Compound  Symmetry  System  experiment  Functional  Result
lithium hafnium chloride  -  2D sheet  -  HSE06  lattice constant a 6.378 Å; height between the outermost atoms 2.767 Å
γ-zirconium monohydride  -  -  a = 3.243, c = 4.948 Å (diffraction)  r2SCAN  lattice constant a 3.253 Å; lattice constant c 4.960 Å; density 5.837 g/cm³; mean distance to the nearest neighbour 2.045 Å; shortest distance between two atoms 2.045 Å
InGa4Al3P8  Pm  Sn_Ga defect (site 3 of 3), substituted fraction x = 1/8  -  r2SCAN  lattice constant a 6.789 Å; lattice constant b 7.834 Å; lattice constant c 6.789 Å; mean distance from the doped site to its 4 nearest neighbours 2.555 Å; change in volume per atom 1.702 %
Zr4C2TeSe  P-6m2  -  -  r2SCAN  lattice constant a 3.521 Å; lattice constant c 12.94 Å
Y3Zn2Ga4  C2/m  Zr_Y defect (site 2 of 2), substituted fraction x = 1/9  -  r2SCAN  lattice constant a 10.50 Å; lattice constant b 4.313 Å; lattice constant c 8.312 Å; mean distance from the doped site to its 12 nearest neighbours 3.011 Å; change in volume per atom -2.122 %
alpha-NiMoO4  C2/m  Na substituting for Mo (site 2 of 2), 1 in 4  -  r2SCAN  lattice constant a 9.505 Å; lattice constant b 8.561 Å; lattice constant c 7.748 Å; mean distance from the doped site to its 4 nearest neighbours 2.152 Å; change in volume per atom -0.126 %
CaCuBi2  P4/nmm  -  -  r2SCAN  lattice constant a 4.543 Å; lattice constant c 10.01 Å
Pd4Au3Al  I4/mmm  -  -  r2SCAN  lattice constant a 4.129 Å; lattice constant c 14.71 Å